Simulation summary

1. monoclinic Mo<sub>2</sub>As<sub>3</sub> (C2/m, monoclinic): r2SCAN meta-GGA heat of formation -0.3 eV/atom
2. 2H-WTe<sub>2</sub>: r²SCAN+rVV10 heat of formation -0.1 eV/atom [experimental value: WTe2 (Pmn21): formation enthalpy -38 kJ/mol (single crystal, 298.15 K, fluorine combustion calorimetry)]
3. cubic MnFe<sub>4</sub>Si<sub>3</sub> (Im-3m, cubic): r2SCAN meta-GGA heat of formation -0.2 eV/atom
4. tetragonal La<sub>2</sub>ZnSnBi<sub>3</sub> (P-4m2, tetragonal): DFT (PBEsol) heat of formation -0.6 eV/atom
5. monoclinic LaCO (C2/m, monoclinic): r²SCAN+rVV10 heat of formation -2.2 eV/atom [experimental value: formation enthalpy -1339 kJ/mol for La2O2C2 (CO equilibrium pressure over La2O3 + C)]
6. orthorhombic YCoAl<sub>2</sub> (Cmcm, orthorhombic): r2SCAN meta-GGA heat of formation -0.5 eV/atom
7. tetragonal Zr<sub>3</sub>Ga<sub>2</sub> (P4/mbm, tetragonal): r2SCAN meta-GGA heat of formation -0.6 eV/atom
8. hexagonal BiPO4 (P3121): r2SCAN meta-GGA heat of formation -2.1 eV/atom [experimental value: BiPO4 (monoclinic, P21/c): formation enthalpy -1173 kJ/mol]
9. SrGa3Ge (I4mm): DFT-LDA heat of formation -0.4 eV/atom
10. Nd3B2N3 (Cmmm): r2SCAN meta-GGA heat of formation -1.3 eV/atom
11. tetragonal CsBe<sub>4</sub>P<sub>3</sub> (P4/mmm, tetragonal): r²SCAN+rVV10 heat of formation -0.5 eV/atom
12. tetragonal HfHg<sub>6</sub> (P4/mmm, tetragonal): r2SCAN meta-GGA heat of formation 0.1 eV/atom
13. cubic Cd<sub>8</sub>Te<sub>7</sub>S (F-43m, cubic): r²SCAN+rVV10 heat of formation -0.5 eV/atom
14. GaV3O9 (C2/m): r²SCAN+U heat of formation -2.2 eV/atom
15. monoclinic CuP<sub>2</sub> (P2<sub>1</sub>/c, monoclinic): r2SCAN meta-GGA heat of formation -0.2 eV/atom [experimental value: formation enthalpy -29 kcal/mol (298 K)]
16. triclinic Fe<sub>12</sub>O<sub>13</sub> (P-1, triclinic): r²SCAN+U heat of formation -1.5 eV/atom